AgZnAlTe3 (Cm) | DFT (r2SCAN) | atomic volume 30.0 A^3/atom
Cs2Cd2SnTe4 (C2/m) | r²SCAN+SOC | atomic volume 38.9 A^3/atom
Ta6BSi2 (P-62m) | OFR2 | atomic volume 15.2 A^3/atom
Ba2TiNbO6 (Fm-3m) | r²SCAN+D3(BJ)-ATM | atomic volume 13.2 A^3/atom
GeBr2 (P2_12_12_1) | rVV10 | atomic volume 30.4 A^3/atom; vs measured: GeBr2 (P21/c): volume 30.49 Å³/atom (diffraction)
Ca2In2S5 (P-3m1) | vdW-DF2 | atomic volume 27.2 A^3/atom
LaRhNi (Imma) | PET-OMat-S (machine-learned potential) | atomic volume 17.7 A^3/atom
black P | optPBE-vdW | atomic volume 20.7 A^3/atom; vs measured: volume 19.03 Å³/atom (293 K, diffraction)
SiGe (R-3m), +1% biaxial strain in the (11-20) plane | Tersoff (force field) | atomic volume 21.6 A^3/atom
YCrO3 (R-3c) | DFT (r2SCAN) (remark: not the ground state) | atomic volume 10.9 A^3/atom
TaGeP (P4/nmm) | hybrid DFT (HSE06) | atomic volume 15.8 A^3/atom
WTa2Mo6 (P-31m) | DFT (PBEsol) | atomic volume 15.8 A^3/atom
BaGa3In (I4mm) | PET-OMAD-S (machine-learned potential) | atomic volume 23.8 A^3/atom
Mg2Zn4S2TeSe3 (C2) | DFT (r2SCAN) | atomic volume 23.7 A^3/atom
Hf3TiO8 (C2/m), -1.6% biaxial strain in the (001) plane | r²SCAN+D3(BJ) | atomic volume 11.8 A^3/atom
Sc2Te2O6ClF (Pm) | DFT (PBEsol) | atomic volume 17.1 A^3/atom